DFT results

B2 ZrPd by PBE -> density of states within about 0.2 eV of the Fermi energy 1.185 states/eV per atom, Fermi velocity averaged over the Fermi surface 4.790 10⁵ m/s
GdScFe4 (F-43m), at 3 GPa by PBEsol (remark: not the ground state) -> density of states within about 0.2 eV of the Fermi energy 0.953 states/eV per atom, near-EF spin polarization -7.30 %, largest local spin magnetic moment μ_spin 6.649 μB
PtCo₃SnS₂ (R3̄m) by PBEsol (remark: doubtful) -> density of states within about 0.2 eV of the Fermi energy 0.837 states/eV per atom, near-EF spin polarization -6.65 %
ordered Ge₀.₂₅Si₀.₇₅C (Pm) by PBEsol -> density of states within about 0.2 eV of the Fermi energy 0.267 states/eV per atom
NbSe2, sheet, +1.2% biaxial strain in its plane by PBEsol -> density of states within about 0.2 eV of the Fermi energy 0.884 states/eV per atom, strain energy Es 3.375 meV per atom, average in-plane stress σ2D (+ tensile, − compressive) 1.456 N/m
WCrN (P4/nmm) by WC -> density of states within about 0.2 eV of the Fermi energy 0.524 states/eV per atom
Mo3CrN4 (P-6m2), +1.6% biaxial strain in the (0001) plane by r2SCAN+SOC -> density of states within about 0.2 eV of the Fermi energy 0.531 states/eV per atom, strain energy Es 10.35 meV per atom, average in-plane stress (σxx + σyy)/2 (tensile > 0) 10.46 GPa
ordered Sn₀.₅Ge₀.₅ (R3m), +0.5% biaxial strain in the (0001) plane by PBEsol -> density of states within about 0.2 eV of the Fermi energy 0.124 states/eV per atom, strain energy Es 0.389 meV per atom, average in-plane stress (σxx + σyy)/2 (tensile > 0) 0.488 GPa
hcp palladium (P6₃/mmc), +6.75% shear strain between [1-100] and [0001] by PBEsol -> density of states within about 0.2 eV of the Fermi energy 2.269 states/eV per atom, Fermi velocity averaged over the Fermi surface 2.329 10⁵ m/s, strain energy Es 6.391 meV per atom, shear stress 1.974 GPa
Cu₂Hg₂N (P4/mmm) by LAK -> density of states within about 0.2 eV of the Fermi energy 0.317 states/eV per atom
Ta₂Ru₃Al₃ (Pmmm) by PBEsol -> density of states within about 0.2 eV of the Fermi energy 0.475 states/eV per atom
Ti (Im-3m) by PBEsol -> density of states within about 0.2 eV of the Fermi energy 2.142 states/eV per atom, Fermi velocity averaged over the Fermi surface 3.101 10⁵ m/s, E − E(P6/mmm) 114.9 meV per atom
ReMoTe₄, 2D slab by r2SCAN -> density of states within about 0.2 eV of the Fermi energy 0.340 states/eV per atom
NbAg (P4/nmm) by r2SCAN -> density of states within about 0.2 eV of the Fermi energy 0.731 states/eV per atom, Fermi velocity averaged over the Fermi surface 4.252 10⁵ m/s
PtAuNiAl (Pmmm), at 9 GPa by LDA (remark: doubtful) -> density of states within about 0.2 eV of the Fermi energy 0.222 states/eV per atom
Ta₃W₂C₅ (I4/mmm), -1.6% biaxial strain in the (001) plane by PBE -> density of states within about 0.2 eV of the Fermi energy 0.323 states/eV per atom, strain energy Es 15.68 meV per atom, average in-plane stress (σxx + σyy)/2 (tensile > 0) -14.90 GPa
BAlNP (P3m1) by PBEsol -> density of states within about 0.2 eV of the Fermi energy 0.264 states/eV per atom
WHfS₃Se (P3m1) by PBE -> density of states within about 0.2 eV of the Fermi energy 0.256 states/eV per atom
KNi₂Se₂ (I4/mmm), +2% biaxial strain in the (001) plane by WC -> density of states within about 0.2 eV of the Fermi energy 1.063 states/eV per atom
ordered TiTe₀.₂₅S₀.₇₅ (P6̄m2), +4.5% shear strain between [1-100] and [11-20] by PW91 -> density of states within about 0.2 eV of the Fermi energy 0.650 states/eV per atom
LiDyPCl (R3m) by WC -> density of states within about 0.2 eV of the Fermi energy 3.688 states/eV per atom, Fermi velocity averaged over the Fermi surface 0.135 10⁵ m/s, near-EF spin polarization -99.97 %, largest local spin magnetic moment μ_spin 4.810 μB
CoAg (Cmmm), on the lattice of CoCu by PBEsol -> density of states within about 0.2 eV of the Fermi energy 0.892 states/eV per atom, near-EF spin polarization -71.31 %, largest local spin magnetic moment μ_spin 1.471 μB
PtCu₂ (P3̄m1) by LAK -> density of states within about 0.2 eV of the Fermi energy 0.327 states/eV per atom
C15 CaPd₂, at 12 GPa by r2SCAN -> density of states within about 0.2 eV of the Fermi energy 0.491 states/eV per atom, melting temperature Tm 1999 K; vs measured: CaPd2 (Fd-3m) at ambient pressure: melting point 1573 K